DFT-r2SCAN predicts that CaNi₂Si [Cmcm] has a flat-surface solar absorptance of 44 %, a LSPR quality factor −ε′/ε″ (λ = 633 nm) of 0.13, a reflectance at 633 nm of 55 %, a daylight transmittance at a film thickness of 10 nm of 30 %, a reflectance difference between polarizations at 633 nm of 6 points and a second-largest principal plasma energy ħω_p as a fraction of the largest of 0.97. r2SCAN, of the electrons alone, at long wavelengths predicts that Rb₂GeBr₄ [I4/mmm] has a birefringence of 0.558 and a refractive index of 2.217. r2SCAN with independent particles and r2SCAN's gap, where absorption reaches 1 per μm predicts that MgTa2S4 [Imm2] (remark: by direct transitions alone, 1.30 eV above the indirect gap) has a photon energy at which the absorption coefficient reaches 1 μm⁻¹ of 1.59 eV. DFT-r2SCAN gives KNb₃S₆ [P6₃22] an average volume per atom of 24 Å³ per atom. Boltzmann equation in PBEsol predicts that Sc₂SeS₂ [Immm] has an average lattice thermal conductivity at room temperature from the Boltzmann transport equation (PBEsol) of 9.04 W/m-K. r2SCAN+rVV10 predicts that LiUCl₆ [R3̄] has a calculated band-gap energy of 1.6 eV. DFT-r2SCAN gives LiBiSe₂ [Fd3̄m] an average volume per atom of 24 Å³ per atom. DFT-r2SCAN gives NaTl2PO4 [P21/m] an average volume per atom of 16 Å³ per atom. r2SCAN+rVV10 gives HgIn₄P₄S [R3m] a net magnetic moment μ of 0.0 μ_B/atom. DFT-r2SCAN gives NaCaHg2 [Fm-3m] a bulk resistivity at room temperature of 20 μΩ-cm. DFT-r2SCAN predicts that barium hexaselenodiphosphate(IV) (Ba₂P₂Se₆) [P2₁/c] has an average volume per atom of 30 Å³ per atom. In experiments on it, the volume is 28.68 Å³/atom (diffraction). DFT-HSE06 gives Cs₂SbCl₆ [I4₁/amd] a formation energy per atom of -1.5 eV per atom. r2SCAN, for the best-conducting or the mean polarisation predicts that PtCdSi [Pnma] has a lowest plasmon energy ħω_p (highest-conductivity or averaged polarization) of 15.54 eV. r2SCAN+rVV10 gives Sn3F8 [P21/c] (remark: with a line 99% as strong at 252 cm⁻¹) a dominant Raman peak position (120–400 cm⁻¹ window) of 216 1/cm. DFT-PBEsol predicts that Y₂Ni₂In [Cmmm] has an electron-phonon resistivity at room temperature along the direction of highest conductivity of 11.95 μΩ-cm, a resistivity anisotropy ρ_max/ρ_min of 3.51, a ρph(77 K) from Ziman's resistivity formula of 3.18 μΩ-cm, a temperature coefficient of the phonon-limited resistivity at room temperature of 0.353 % per K, a τ_Drude(300 K) of 15.0 fs and a plasma frequency (PBEsol) of 4.28 eV. DFT-PBEsol predicts that HfWB₂ [Amm2] (wavelength: 633, thickness: 10) has a minimum plasma frequency over polarization directions of 2.89 eV, a second-largest principal plasma energy ħω_p as a fraction of the largest of 0.93, a reflectance at 633 nm of 58 %, a LSPR quality factor −ε′/ε″ (λ = 633 nm) of 0.00, a CIE L* of 78 and an a* (redness/greenness) of 0.00.